Ag<sub>4</sub>HgGe<sub>2</sub>Te<sub>7</sub> in Cc by DFT (LDA) (remark: doubtful: it includes the strain energy of another functional's geometry) -> E<sub>f</sub> 0.06 eV per atom
TlBiS in C2/m by r2SCAN+rVV10 (remark: doubtful: it includes the strain energy of another functional's geometry) -> E<sub>f</sub> -0.19 eV per atom
Cd<sub>2</sub>Sn<sub>2</sub>HgTe<sub>5</sub> in Cm by PET-OMAD-S (machine-learned potential) -> E<sub>f</sub> -0.25 eV per atom
Ca<sub>2</sub>Cu<sub>3</sub>As in R-3m by DFT-r2SCAN -> E<sub>f</sub> -0.30 eV per atom
Ga<sub>8</sub>Bi<sub>4</sub>As<sub>3</sub>Sb in P3m1 by DFT-r2SCAN -> E<sub>f</sub> -0.13 eV per atom
Fe<sub>3</sub>ZnGe<sub>2</sub> in P6/mmm by rMS-RPBEl (remark: doubtful: it includes the strain energy of another functional's geometry) -> E<sub>f</sub> -0.08 eV per atom
BaSrLi<sub>2</sub>S<sub>2</sub>F<sub>2</sub> in P4mm by DFT-HSE06 -> E<sub>f</sub> -2.64 eV per atom
P2-type sodium cobalt oxide by DFT-r2SCAN -> E<sub>f</sub> -1.61 eV per atom
Sn2NbSe5S in Cm by rev-vdW-DF2 -> E<sub>f</sub> -0.51 eV per atom
silver bismuth telluride in P4/mmm by MS2 -> E<sub>f</sub> -0.04 eV per atom
Ti<sub>5</sub>Pt<sub>4</sub>Al in P4/mmm by DFT-PBEsol -> E<sub>f</sub> -0.76 eV per atom
Ba2ZnSn in Imm2 by DFT-HSE06 -> E<sub>f</sub> -0.42 eV per atom
molybdenum ditelluride in P-6m2 by DFT-r2SCAN (remark: doubtful: it includes the strain energy of another functional's geometry) -> E<sub>f</sub> -0.32 eV per atom; vs experiment: MoTe2 (P21/m): formation enthalpy -84 kJ/mol (powder, 298.15 K, quoted from O'Hare and Hope)
TaNbPt<sub>8</sub> in Cmmm by DFT-HSE06 -> E<sub>f</sub> -0.42 eV per atom
AgCuSn in I4/mmm by DFT-HSE06 (remark: doubtful: it includes the strain energy of another functional's geometry) -> E<sub>f</sub> 0.04 eV per atom
LaCu<sub>4</sub>Sn<sub>2</sub> in I4/mcm by PBEsol+D3 (remark: doubtful: it includes the strain energy of another functional's geometry) -> E<sub>f</sub> -0.30 eV per atom